Ba₂VO₄ [#139] was studied in GGA-PBEsol, where its volume per atom equals 14 Å3/atom. Within DFT-LDA, Ti₆Ga₂O [#164] is found to have a volume per atom of 14 Å3/atom. Within r²SCAN, Ti₅Pd [#65] is found to have a volume per atom of 16 Å3/atom. Within r2SCAN+SOC, Ni₂Ga [#140] (P = 8 GPa) is found to have a volume per atom of 12 Å3/atom. V2Co [I4/mcm] was studied in vdW-DF-cx, where its volume per atom equals 12 Å3/atom. Ag4Cl3Br [I-42m] (+1.5% uniaxial strain along [001]) was studied in r²SCAN, where its volume per atom equals 28 Å3/atom. CoSi [#166] was studied in GGA-PBEsol, where its volume per atom equals 12 Å3/atom. InGaAl₂N₄ [#160] was studied in GGA-PBEsol, where its volume per atom equals 12 Å3/atom. Mg4ZnCd3In4 [P-43m] was studied in PET-OMAD-S (machine-learned potential), where its volume per atom equals 24 Å3/atom. InB3P2As2 [Amm2] was studied in r²SCAN, where its volume per atom equals 16 Å3/atom. Within mBEEF, LaS₂ [#28] is found to have a volume per atom of 23 Å3/atom. As measured, LaS2 (Pnma) has a volume of 22.93 Å³/atom (diffraction). Within GGA-PBEsol, spinel MgV₂O₄ [#227] (under uniaxial strain of +1.6% in the [001] direction) (remark: not the ground state) is found to have a volume per atom of 10 Å3/atom. In the lab, unstrained MgV2O4 (Fd-3m) shows a volume of 10.66 Å³/atom (diffraction). Within r²SCAN, La₃GaIn₂ [#123] is found to have a volume per atom of 30 Å3/atom. CsPS₂ [#166] was studied in r²SCAN, where its volume per atom equals 24 Å3/atom. ScIn₃GaN₅ [#160] was studied in r2SCAN+rVV10, where its volume per atom equals 14 Å3/atom. Cs₂ZnCl₂Br₂ [#139] was studied in r2SCAN0+SOC, where its volume per atom equals 33 Å3/atom. Within PET-OMAD-S (machine-learned potential), BaAgIn₂ [#160] is found to have a volume per atom of 30 Å3/atom. Ta₂O₅ [#59] (under uniaxial strain of +1.5% in the [010] direction) was studied in PET-OMAD-S (machine-learned potential) (remark: doubtful), where its volume per atom equals 14 Å3/atom. Experimentally, unstrained Ta2O5 (Pmmm) has a volume of 12.73 Å³/atom (diffraction). Within SevenNet-l3i5 (machine-learned potential), Mo₄CuAl₃ [#156] is found to have a volume per atom of 16 Å3/atom. Sc₂InGaO₆ [#164] (under uniaxial strain of -2% in the [0001] direction) was studied in GGA-PBEsol, where its volume per atom equals 12 Å3/atom. Within HSE, Ti4GaSn [P-6m2] (-4.5% biaxial strain in the (11-20) plane) is found to have a volume per atom of 16 Å3/atom. TiAl₃ [#194] was studied in HSE, where its volume per atom equals 16 Å3/atom. Within vdW-DF-C09, Ag₂CdSiTe₄ [#121] is found to have a volume per atom of 31 Å3/atom. Within WC, AuInSe₂ [#5] is found to have a volume per atom of 26 Å3/atom. Within r2SCAN+rVV10, SnF₂ [#12] is found to have a volume per atom of 15 Å3/atom. When SnF2 (P212121) is measured, the volume is 18.11 Å³/atom (diffraction). Re₄CoNiSn₆ [#71] was studied in HSE03, where its volume per atom equals 19 Å3/atom. LaCo₂SbAs [#42] was studied in HSE12s (remark: doubtful: it relaxed to a cell whose proportions differ from the given one's by over 8%), where its volume per atom equals 21 Å3/atom. La₆Al₂O [#225] (under uniaxial strain of +0.75% in the [110] direction) was studied in GGA-PBEsol, where its volume per atom equals 27 Å3/atom. WO3 [P-421m] (-2.25% biaxial strain in the (100) plane) was studied in HISS, where its volume per atom equals 13 Å3/atom. Experimentally, unstrained WO3 (P21/c) has a volume of 13.22 Å³/atom (diffraction). Within GGA-PBEsol, FeIn [Cmmm] is found to have a volume per atom of 17 Å3/atom. Within HSE, IrSn [#63] is found to have a volume per atom of 19 Å3/atom. Experimentally, IrSn (P63/mmc) has a volume of 19.05 Å³/atom (diffraction). Within HSE, TaTi2Ru3 [P4/mmm] is found to have a volume per atom of 15 Å3/atom.